DFT results

Calculations on Na2LiSc3S6 (P2/m) with PET-MAD-S 1.6 (machine-learned potential) (remark: without LO-TO splitting) yield an ω_max(Γ) of 412 cm-1. With PBE+U, we obtain for FeNi3Ge2O8 (P21/c) an average volume per atom of 11.2 Å3/atom. Calculations on cubic Cr4NiMgO8 (F-43m) (+3.6% biaxial strain in the (111) plane) with DFT-LDA yield a highest spin magnetic moment among all atomic sites of 2.715 μ_B. Calculations on orthorhombic CoMg3F8 (Cmmm) (+2% biaxial strain in the (100) plane) with GGA-PBEsol yield a largest F–ligand distance in the first coordination shell of 2.078 Å and a strain perpendicular to the (100) plane of -0.835 %. Calculations on tetragonal CuPt (I41/amd) (on the lattice of NiCu) with GGA-PBE yield a ρλ perpendicular to the c-axis of 11.02 10⁻¹⁶ Ω m² and a ρλ along the c-axis of 9.214 10⁻¹⁶ Ω m². With HSE06@PBE, we obtain for trigonal ordered In0.75Ga0.25Se (P3m1) (+2.4% uniaxial strain along [1-100]) a computed band gap of 0.74 eV. With r²SCAN+D3(BJ), we obtain for hexagonal ordered W0.5Mo0.5SeTe (P-6m2) (+0.75% biaxial strain in the (0001) plane) a computed direct gap Eg,dir of 0.311 eV. With DFT-LDA, we obtain for orthorhombic Sn2AsBr (Amm2) (at 1.5 GPa) a ⟨vF⟩ of 5.003 10⁵ m/s. Calculations on tetragonal Hf2CS2 (I4/mmm) with DFT-LDA yield an average volume per atom of 19.4 Å3/atom. Calculations on trigonal ZrSiC2 (P3m1) with GGA-PBEsol yield a hole effective mass (harmonic mean over directions) of 0.796 mₑ. With MACE-MPA-0 (machine-learned potential), we obtain for trigonal WNb6C2N5 (P3m1) (+1.5% biaxial strain in the (0001) plane) an average volume per atom of 11.2 Å3/atom. With PET-OMat-S (machine-learned potential), we obtain for orthorhombic CoRhLu (Imma) a bulk elastic modulus of 132 GPa. Calculations on HfSnS2Se2 (Cm) (+0.8% biaxial strain in the (001) plane) with MACE-MPA-0 (machine-learned potential) yield an E_strain of 0.746 meV per atom and a ⟨σ∥⟩ (tension positive) of 0.575 GPa. Calculations on rhombohedral LiBrF6 (R-3) with vdW-DF-C09 (remark: doubtful: it relaxed to a cell whose proportions differ from the given one's by over 8%; without LO-TO splitting) yield an ω_max(Γ) of 557 cm-1. Calculations on GeSi2O6 (C2) (+2.4% biaxial strain in the (010) plane) with rigid-ion Morse (force field) yield an average volume per atom of 14.4 Å3/atom. Calculations on a freestanding sheet of TaS2 with DFT-LDA yield a lowest q = 0 optical phonon frequency ν_opt (minus sign if imaginary) of 227.6 cm-1. With r2SCAN meta-GGA, we obtain for monoclinic Al2Ga4PAs5 (Cm) (-1.5% biaxial strain in the (100) plane) a hole effective mass (harmonic mean over directions) of 0.197 mₑ. Calculations on α-CaF2 (+0.5% uniaxial strain along [001]) with TASK yield a computed direct gap Eg,dir of 10.23 eV. In experiments on unstrained CaF2 (Fm-3m), the smallest direct gap is 12.1 eV (far-UV reflectance). With GGA-PBE, we obtain for trigonal ordered Sn0.25Si1.75GeC (P3m1) (+0.8% biaxial strain in the (0001) plane) a computed band gap of 0.00 eV. With r2SCAN meta-GGA, we obtain for orthorhombic Sn3Ag12Sb (Pmm2) (+0.8% uniaxial strain along [001]) an average volume per atom of 19.0 Å3/atom. With GGA-PBEsol, we obtain for tetragonal NbO2 (I41/amd) (on the lattice of TiO2) an average nearest-neighbor distance of 1.889 Å and a mean bond length between the Nb site and its 6 nearest neighbours of 2.005 Å. With GGA-PBE, we obtain for tetragonal Co8Nb3Ti (P-4m2) (-0.5% biaxial strain in the (001) plane) an average DOS within approximately ±0.4 eV of the Fermi level of 1.535 states/eV per atom, a spin polarisation near the Fermi level of -10.79 %, a highest spin magnetic moment among all atomic sites of 0.442 μ_B, an E_strain of 0.693 meV per atom and a ⟨σ∥⟩ (tension positive) of -1.827 GPa. With GGA-PBEsol, we obtain for orthorhombic ordered Mg0.25Zn0.75O (Pmm2) (at 5 GPa) a largest Mg–ligand distance in the first coordination shell of 1.946 Å and a volumetric strain of -3.305 %. Calculations on B6As5N (P31m) with GFN1-xTB (tight binding) (remark: doubtful) yield a conduction-band effective mass of 0.41 mₑ.